Calculated properties

Within GW (G0W0@PBE), CaCN2 [R-3m, rhombohedral] ((0001) biaxial strain, ε = +1.6%) is found to have a calculated bandgap of 5.3 eV.

When CsF (Fm-3m) at ambient pressure is measured, the band gap is 9.8 eV (single crystal, direct). Within GW (G0W0@PBE), rock-salt CsF [Fm-3m] (at 2 GPa) is found to have a calculated bandgap of 8.4 eV.

In experiments on Si0.5Ge0.5 (alloy, amorphous), the optical gap is 1.43 eV (film, hydrogenated a-Si,Ge:H, about 50 at.% Ge, magnetron sputtered, Tauc plot). zinc-blende SiGe was studied in r2SCAN meta-GGA, where its calculated bandgap equals 0.8 eV.

Measurements on CdCl2 (R-3m) find a band gap of 6.4 eV (single crystal, near-normal-incidence reflectance). Within PBE+D3(BJ), CdCl2 [R-3m, rhombohedral] is found to have a calculated bandgap of 3.4 eV.